{"compound": "BiSbIBr5", "system": "sheet, +2.25% biaxial strain in its plane", "method": "HSE06@PBE", "remark": "doubtful", "ionization energy [eV]": 7.35}
{"compound": "molybdenum disulphide (MoS₂)", "system": "two-dimensional structure, uniaxial Δa/a_0 = +1.5%, with a the shortest lattice vector", "method": "PW91", "ionization energy [eV]": 5.96}
{"compound": "Ni₅AgSn₂", "space_group": "Amm2", "method": "PET-OMat-S (machine-learned potential)", "Voigt–Reuss–Hill shear modulus [GPa]": 52.55, "modulus of elasticity (Hill average) [GPa]": 140.9}
{"compound": "SrSc₂NbO₆", "space_group": "R32", "system": "3 GPa", "method": "GGA-PBEsol", "relative change in volume ΔV/V_0 [%]": -2.364}
{"compound": "cubic perovskite sodium tantalate", "method": "PW91", "V/N [Å³/atom]": 12.5, "experiment": "volume = 12.15 Å³/atom (diffraction)"}
{"compound": "silica (SiO₂)", "space_group": "I4₁/amd", "method": "non-SCC DFTB (tight binding)", "structural energy difference relative to the I4/mmm form [meV/atom]": 292.6}
{"compound": "K2CoI4", "space_group": "P21/m", "method": "GGA-PBEsol", "remark": "doubtful", "directional harmonic mean hole mass ⟨1/m_h*⟩⁻¹ [mₑ]": 2.875}
{"compound": "Cs5RbBr6", "space_group": "P2/m", "system": "-2.4% uniaxial strain along [100]", "method": "HSE06+D3(BJ)", "computed E_g [eV]": 5.35}
{"compound": "ordered Si₀.₇₅Sn₀.₂₅", "space_group": "Cm", "system": "keeping the Ga₃Sn lattice", "method": "MACE-MPA-0 (machine-learned potential)", "remark": "without LO-TO splitting", "highest phonon wavenumber at q = 0 (without LO–TO splitting) [1/cm]": 287}
{"compound": "HfTaTi2O8", "space_group": "Cmmm", "method": "GGA-PBE", "net magnetic moment μ [μB per atom]": 0.08}
{"compound": "CdCl2-type nickel(II) chloride", "method": "rev-vdW-DF2", "V/N [Å³/atom]": 19.3, "experiment": "volume = 20.31 Å³/atom (diffraction)"}
{"compound": "RuNi", "space_group": "P4/mmm", "system": "under +3% shear between [001] and [100]", "method": "WC", "density of states within about 0.2 eV of the Fermi energy [states/eV per atom]": 1.378, "average Fermi velocity [10⁵ m/s]": 3.690, "elastic strain energy [meV/atom]": 6.441, "shear stress [GPa]": 5.731}
{"compound": "Ba₂TaIrO₆", "space_group": "P4/mmm", "system": "+3% (001) biaxial strain", "method": "GGA-PBEsol", "density of states within about 0.2 eV of the Fermi energy [states/eV per atom]": 0.360, "elastic strain energy [meV/atom]": 28.18, "average in-plane stress (σ_xx + σ_yy)/2 (tensile > 0) [GPa]": 10.57}
{"compound": "TiSnSi2O8", "space_group": "P3", "system": "at 1.5 GPa", "method": "GGA-PBEsol", "cell parameter a [Å]": 5.168, "c [Å]": 9.417, "density [g/cm^3]": 2.674, "average nearest-neighbor distance [Å]": 1.699, "shortest bond length from O to its first coordination sphere [Å]": 1.608, "largest O–ligand distance in the first coordination shell [Å]": 1.936}
{"compound": "ordered InSe₀.₅S₀.₅", "space_group": "R3m", "system": "6 GPa", "method": "PET-OMat-S+D3(BJ) (machine-learned potential)", "V/N [Å³/atom]": 24.3}
{"compound": "BiGa₂N₃", "space_group": "P3m1", "method": "PBE0@PBE", "remark": "doubtful: the step to a band edge, which was taken from another method's bands, may not hold here", "computed E_g [eV]": 1.11}
{"compound": "Cr₃GaB₄", "space_group": "Pmmm", "system": "+3.6% (001) biaxial strain", "method": "PBE+rVV10L", "V/N [Å³/atom]": 9.1}
{"compound": "NaLiO", "space_group": "P63/mmc", "method": "GGA-PBEsol", "remark": "doubtful: it includes the strain energy of another functional's geometry", "structural energy difference relative to the F4̄3m form [meV/atom]": -56.12}
{"compound": "Hf₂ZrMoN₄", "space_group": "P4mm", "method": "GGA-PBE", "density of states within about 0.2 eV of the Fermi energy [states/eV per atom]": 0.466}
{"compound": "ZrSnS₄", "system": "two-dimensional structure, biaxial in-plane strain ε = -0.5%", "method": "LDA", "ionization energy [eV]": 6.59}
{"compound": "MnCoSb6", "space_group": "C2/m", "method": "r²SCAN", "net magnetic moment μ [μB per atom]": 0.25}
{"compound": "ZrTaGe2", "space_group": "Immm", "method": "r²SCAN", "remark": "doubtful: it includes the strain energy of another functional's geometry", "formation energy from the elements [eV atom⁻¹]": -0.34}
{"compound": "SnGe₂Te₃", "space_group": "P4/mmm", "method": "SevenNet-0 (machine-learned potential)", "V/N [Å³/atom]": 29.0}
{"compound": "LiPbNiF6", "space_group": "P-31c", "method": "PBE+U", "net magnetic moment μ [μB per atom]": 0.13}